- Ga3AsTeSe2 (Cm): r2SCAN+rVV10 cell volume per atom 25.4 Å3/atom
- Pt6InSb (P4/mmm, tetragonal): r2SCAN cell volume per atom 16.4 Å3/atom
- C2H6F3NOSi (P21/c): r2SCAN+rVV10 cell volume per atom 9.6 Å3/atom; vs lab value: volume 10.52 Å³/atom (133 K, diffraction)
- TaPdSi (Pnma): r2SCAN cell volume per atom 14.9 Å3/atom
- Rb3Hg4F12 (Im-3): r2SCAN cell volume per atom 18.8 Å3/atom
- CoAg3Al6 (P3m1): r2SCAN cell volume per atom 16.4 Å3/atom
- CaCu4Ge (F-43m): r2SCAN cell volume per atom 14.7 Å3/atom
- Mn3Al4Cr2O12 (C2/m): r2SCAN+U cell volume per atom 10.2 Å3/atom
- Ba2YRhO6 (Fm-3m, cubic): r2SCAN cell volume per atom 14.5 Å3/atom
- C6H14Cl2N8Sn (P21/c, monoclinic): r2SCAN+rVV10 cell volume per atom 10.6 Å3/atom; vs lab value: volume 11.27 Å³/atom (293 K, diffraction)
- BaSc2S4 (Cmcm, orthorhombic): r2SCAN cell volume per atom 22.9 Å3/atom
- Ca2PdPt4Ge3 (P-4m2, tetragonal): r2SCAN cell volume per atom 18.5 Å3/atom
- BiSnSbO6 (P312, trigonal): r2SCAN cell volume per atom 13.7 Å3/atom
- Sc6Ru5Ir (Immm, orthorhombic): r2SCAN cell volume per atom 16.3 Å3/atom
- Cr2Ni5Ir2 (P-1): r2SCAN cell volume per atom 11.9 Å3/atom
- Li4FePtO6 (C2, monoclinic): r2SCAN+U cell volume per atom 8.9 Å3/atom